First-principles data

r²SCAN predicts that K2 O6 Sb1 Ta1 (P4/mmm, tetragonal) (+1% uniaxial strain along [110]) has a unit-cell edge length a of 3.998 Å, a lattice parameter c of 7.926 Å, a crystal density of 6.252 g cm⁻³, a mean distance to the closest neighbouring atom of 2.152 Å, a minimum distance from O to its nearest neighbors of 1.976 Å and a longest O bond length in the first coordination shell of 1.999 Å. GGA-PBE gives Lu1 N2 (Fm$\bar{3}$m, cubic) a formation enthalpy of -0.07 eV/atom. GGA-PBEsol predicts that Au1 Co3 Sn4 (C2/m, monoclinic) has a crystal density of 9.962 g cm⁻³, a mean distance to the closest neighbouring atom of 2.549 Å, a unit-cell edge length a of 12.48 Å, a cell parameter along the b axis of 3.949 Å, a lattice parameter c of 6.821 Å and a cell angle beta (conventional cell) of 122.7 deg. PET-OMat-S (machine-learned potential) gives Cd5 S3 Te2 (R3m, rhombohedral) an elastic modulus C$_{44}$ of 12.48 GPa, a polycrystalline Poisson's ratio ν (Hill average) of 0.351, a speed of sound (longitudinal, polycrystalline) of 3.533 km s⁻¹, a polycrystalline transverse sound velocity of 1.694 km s⁻¹ and an elastic Debye temperature θ$_{D}$ of 182.5 K. r²SCAN gives InAlAs2 (P3m1) a bulk modulus B$_{0}$ of 66 GPa. GGA-PBEsol predicts that C2 Si1 Ti1 (P6$_{3}$mc, hexagonal) has a theoretical energy gap of 0.97 eV. DFT-LDA predicts that beta-nickel monoaluminide (+1.5% biaxial strain in the (111) plane, other dimensions held) has a theoretical energy gap of 0.00 eV. As measured, unstrained NiAl (CsCl structure, Pm-3m) has a band gap of 0 eV (metallic, no gap). CHGNet 0.3.0 (machine-learned potential) predicts that Gd3AlC (Pm-3m) (+0.5% biaxial strain in the (001) plane) has a mean atomic volume of 24.4 Å³/atom. PET-OMat-S (machine-learned potential) gives Cd3 S2 Se2 Zn1 (R3m, rhombohedral) (-3% biaxial strain in the (11-20) plane) an elastic strain energy of 12.51 meV per atom and an average in-plane normal stress (+ tensile, − compressive) of -2.501 GPa. HSE06@PBE gives a sheet of germanium monoselenide an electron affinity χ of 3.12 eV. PET-MAD-S 1.6 (machine-learned potential) predicts that Ag1 Be1 N1 (P2$_{1}$/c, monoclinic) has a shear modulus (VRH average) of 37.58 GPa, a modulus of elasticity (Hill average) of 100.7 GPa, a polycrystalline Poisson's ratio ν (Hill average) of 0.339, a speed of sound (longitudinal, polycrystalline) of 4.963 km s⁻¹, a polycrystalline transverse sound velocity of 2.449 km s⁻¹ and an elastic Debye temperature θ$_{D}$ of 362.0 K. GGA-PBE gives Mo1 W3 (R$\bar{3}$m, rhombohedral) an average DOS within approximately ±0.2 eV of the Fermi level of 0.488 states/eV per atom and a mean Fermi velocity ⟨v$_{F}$⟩ of 7.823 10⁵ m/s. GLLB-SC predicts that Ta2O5 (Cmmm) has a hole effective mass m$_{h}$* harmonically averaged over directions of 2.657 m₀. GGA-PBEsol gives B2 cesium chloride (-1.5% biaxial strain in the (111) plane) an elastic strain energy of 1.796 meV per atom and an average in-plane normal stress (+ tensile, − compressive) of -0.523 GPa. r2SCAN+D3(BJ) gives antifluorite Li2S (Fm-3m) an elastic modulus C$_{44}$ of 37.54 GPa, a polycrystalline Poisson's ratio ν (Hill average) of 0.175, a speed of sound (longitudinal, polycrystalline) of 7.388 km s⁻¹, a polycrystalline transverse sound velocity of 4.636 km s⁻¹ and an elastic Debye temperature θ$_{D}$ of 614.8 K. GGA-PBEsol predicts that Al1 B2 P3 (Imm2, orthorhombic) has a crystal density of 2.767 g cm⁻³, a mean distance to the closest neighbouring atom of 2.033 Å, a unit-cell edge length a of 3.368 Å, a cell parameter along the b axis of 10.25 Å, a lattice parameter c of 4.919 Å and an average first-shell bond length around the P site of 2.000 Å. GGA-PBE predicts that O8 Si3 Zr1 (P3, trigonal) (+0.8% uniaxial strain along [0001]) has a theoretical energy gap of 5.02 eV. GGA-PBEsol gives Pd1 Si4 Ti2 Zr1 (Pm, monoclinic) (+3% uniaxial strain along [010]) a unit-cell edge length a of 4.942 Å, a cell parameter along the b axis of 3.780 Å, a lattice parameter c of 6.646 Å, a crystal density of 5.428 g cm⁻³, a mean distance to the closest neighbouring atom of 2.496 Å and a minimum distance from Ti to its nearest neighbors of 2.515 Å. SCAN predicts that yttrium monotelluride (P$\bar{6}$m2, hexagonal) (on the lattice of ZrTe) has a theoretical energy gap of 0.00 eV. In the lab, unstrained YTe (Fm-3m) shows a band gap of 0 eV (a metal, no gap). r²SCAN gives NaMnGaF6 (P-31c) a magnetic moment per atom of 0.56 Bohr magnetons per atom. GGA-PBEsol predicts that Mn1 Pt1 Te2 (Pmma, orthorhombic) (+2% uniaxial strain along [100]) has an average DOS within approximately ±0.2 eV of the Fermi level of 0.669 states/eV per atom, an electron spin polarization in an energy window around E$_{F}$ of -19.62 %, a largest on-site spin moment of 3.221 μ_B, an elastic strain energy of 2.443 meV per atom and a longitudinal stress in uniaxial tension (+) or compression (−) of 2.016 GPa. vdW-DF-cx gives Mo2 Se1 Te3 (P2$_{1}$/m, monoclinic) (remark: doubtful: it includes the strain energy of another functional's geometry) a formation enthalpy of -0.30 eV/atom. GGA-PBE predicts that Ruddlesden–Popper Li$_{2}$SrNb$_{2}$O$_{7}$ (Cmcm, orthorhombic) (+1.5% biaxial strain in the (001) plane) has a mean atomic volume of 12.3 Å³/atom. In experiments on unstrained Li2SrNb2O7 (Cmcm), the volume is 11.74 Å³/atom (diffraction). GGA-PBEsol predicts that Ge1 Nb1 O6 Si1 (P2, monoclinic) (remark: without LO-TO splitting) has a highest phonon wavenumber at q = 0 (without LO–TO splitting) of 1048 cm^-1.